First-principles data

At the PET-MAD-S 1.6 (machine-learned potential) level, CsCl-type cesium bromide shows a longitudinal speed of sound in a polycrystal of 2.472 km/s, a transverse speed of sound in a polycrystal of 1.502 km/s and an elastic Debye temperature of 143.9 K. When CsBr (Pm-3m) is measured, the longitudinal speed of sound is 2.478 km/s (CsCl type, single crystal, 298 K, Hill average of single-crystal constants, ultrasonic pulse), the transverse speed of sound is 1.393 km/s (CsCl structure, polycrystal, derived from elastic constants and density, VRH average) and the Debye temperature is 145 K (single crystal).
At the PET-OMat-S (machine-learned potential) level, a sheet of TaSn3Se8 (under an in-plane biaxial strain of +2%) shows an energy relative to the unstrained cell of 7.060 meV/atom and a mean in-plane stress, positive in tension of 1.250 N/m.
According to PET-MAD-S 1.6 (machine-learned potential), CdI2-type rhodium ditelluride ((0001) plane strained biaxially by +1.2%) has a volume of 25 Å³/atom. Experimentally, unstrained RhTe2 (Pa-3) has a volume of 22.27 Å³/atom (diffraction).
At the GW (G0W0 from PBE) level, Ga3P2As (space group P3m1) (at 2 GPa) shows a computed smallest direct gap of 1.978 eV.
According to r²SCAN, Ta6CN2 (space group C2/m) has a density of states within about 0.2 eV of the Fermi level of 0.402 states/eV per atom.
According to r²SCAN, rhombohedral aluminum carbide ((11-20) plane strained biaxially by +1.2%) has a hole mass (harmonic mean over directions) of 0.692 m_e.
According to MACE-MPA-0+D3(BJ) (machine-learned potential), TaNbAs2 (space group Imm2) has a volume of 17 Å³/atom.
At the rigid-ion Morse (force field) level, Mg6ZnO7 (space group R-3m) (uniaxial strain ∥ [11-20]: +1%) shows an energy relative to the unstrained cell of 0.748 meV/atom and a uniaxial stress, positive in tension of 2.515 GPa.
According to PBE+D3(BJ), Au2AgBi (space group P-6m2) (at the lattice parameters of Au2AgSn) has a density of states within about 0.2 eV of the Fermi level of 0.413 states/eV per atom and a mean Fermi velocity of 8.613 10⁵ m/s.
At the r²SCAN level, CuF (copper(I) fluoride) (space group I4/mmm) shows a density of states within about 0.2 eV of the Fermi level of 0.459 states/eV per atom, a mean Fermi velocity of 1.974 10⁵ m/s, a spin polarisation near the Fermi level of -59.66 % and a largest spin moment on one atom of 0.070 μB.
At the PBEsol level, WN (tungsten mononitride) (space group P63mc) (starting from the P63mc structure) shows a density of states within about 0.4 eV of the Fermi level of 0.387 states/eV per atom.
According to vdW-DF-C09, Ge5S4Se6 (space group P-3m1) ((0001) plane strained biaxially by +2.4%) has a density of states within about 0.4 eV of the Fermi level of 0.297 states/eV per atom, an energy relative to the unstrained cell of 7.953 meV/atom and a mean in-plane stress, positive in tension of 2.246 GPa.
According to PBE, CeCuSiH (space group P-3m1) has a bulk modulus of 93 GPa.
At the PET-OMat-S (machine-learned potential) level, InGa2Sb3 (space group I-4m2) shows a lowest optical phonon at the zone centre (negative if imaginary) of 41.39 cm⁻¹.
According to vdW-DF2, LaYRh6Sn4 (space group P6/mmm) has a volume of 22 Å³/atom.
At the MACE-MPA-0+D3(BJ) (machine-learned potential) level, In2Ga2SSe3 (space group P3m1) shows a lowest optical phonon at the zone centre (negative if imaginary) of 18.12 cm⁻¹.